GaTlCl3F3 [#1] was studied in PBEsol, where its G_VRH equals 15.94 GPa, its Hill Young's modulus EH equals 38.59 GPa, its frequency of the highest optical mode at Γ in the computed cell equals 501.4 cm^-1, its mixing enthalpy with respect to R-3 TlGaF6 and R-3 TlGaCl6 equals 25.35 meV atom⁻¹, its Poisson's ratio (Hill) equals 0.211 and its longitudinal wave speed cL in a polycrystal equals 3.018 km/s.

SrBa3SSe3 [#47] was studied in PET-MAD-S 1.6 (machine-learned potential), where its G_VRH equals 26.63 GPa, its Hill Young's modulus EH equals 65.92 GPa, its frequency of the highest optical mode at Γ in the computed cell equals 195.6 cm^-1, its mixing enthalpy with respect to Pmmm Ba4SSe3 and Pmmm Sr4SSe3 equals 8.574 meV atom⁻¹, its Poisson's ratio (Hill) equals 0.237 and its longitudinal wave speed cL in a polycrystal equals 4.072 km/s.

In experiments on GaN (P63mc), the shear modulus is 123 GPa (isotropic average of measured elastic constants), the Young's modulus is 320 GPa and the Poisson's ratio is 0.18 (single crystal, 298 K). Within PBEsol, GaN [#194] is found to have a G_VRH of 53.20 GPa, a Hill Young's modulus EH of 147.7 GPa, a total energy per atom referenced to the wurtzite (B4) structure of 574.2 meV atom⁻¹ and a Poisson's ratio (Hill) of 0.388.

Within PET-MAD-S 1.6+D3(BJ) (machine-learned potential), RuTaP [#216] is found to have a G_VRH of 80.25 GPa, a Hill Young's modulus EH of 215.4 GPa, a single-crystal elastic constant C11 of 317.3 GPa, a single-crystal elastic constant C12 of 182.8 GPa, a single-crystal elastic constant C44 of 90.32 GPa and a Poisson's ratio (Hill) of 0.342.

ScYSi [#129] was studied in MACE-MPA-0 (machine-learned potential), where its G_VRH equals 46.31 GPa, its Hill Young's modulus EH equals 113.4 GPa, its single-crystal elastic constant C11 equals 116.7 GPa, its single-crystal elastic constant C12 equals 50.40 GPa, its single-crystal elastic constant C13 equals 36.35 GPa and its single-crystal elastic constant C33 equals 136.7 GPa.

InSe3 [#1] was studied in rVV10, where its G_VRH equals 9.31 GPa, its Hill Young's modulus EH equals 24.53 GPa and its Poisson's ratio (Hill) equals 0.318.

Cd2CuTi2Zr [#139] was studied in MACE-MPA-0 (machine-learned potential), where its G_VRH equals 33.00 GPa, its Hill Young's modulus EH equals 88.51 GPa, its single-crystal elastic constant C11 equals 121.4 GPa, its single-crystal elastic constant C12 equals 67.34 GPa, its single-crystal elastic constant C13 equals 86.43 GPa and its single-crystal elastic constant C33 equals 115.6 GPa.

GeSi3 [Cmcm] was studied in PBEsol, where its G_VRH equals 59.38 GPa, its Hill Young's modulus EH equals 145.2 GPa, its Poisson's ratio (Hill) equals 0.223, its Vickers hardness predicted by an empirical model equals 8.966 GPa and its longitudinal wave speed cL in a polycrystal equals 7.267 km/s.

Within PET-OMat-S (machine-learned potential), Al6CuPdBa2 [#166] is found to have a G_VRH of 26.30 GPa, a Hill Young's modulus EH of 69.03 GPa, a single-crystal elastic constant C11 of 107.1 GPa, a single-crystal elastic constant C12 of 51.10 GPa, a single-crystal elastic constant C13 of 31.28 GPa and a single-crystal elastic constant C33 of 111.8 GPa.

Within PBEsol, AlGa2In3N6 [#156] is found to have a G_VRH of 70.42 GPa, a Hill Young's modulus EH of 183.8 GPa, a single-crystal elastic constant C11 of 253.5 GPa, a single-crystal elastic constant C12 of 107.5 GPa and a single-crystal elastic constant C13 of 97.42 GPa.

Within PBEsol, GaAl3As3Bi [#25] is found to have a G_VRH of 34.09 GPa, a Hill Young's modulus EH of 86.55 GPa, a Poisson's ratio (Hill) of 0.269, a longitudinal wave speed cL in a polycrystal of 4.702 km/s and a polycrystalline shear wave velocity of 2.642 km/s.

BiCs4AsSb4 [#42] was studied in PBEsol, where its G_VRH equals 3.52 GPa, its Hill Young's modulus EH equals 9.32 GPa, its Poisson's ratio (Hill) equals 0.324, its longitudinal wave speed cL in a polycrystal equals 1.688 km/s and its polycrystalline shear wave velocity equals 0.863 km/s.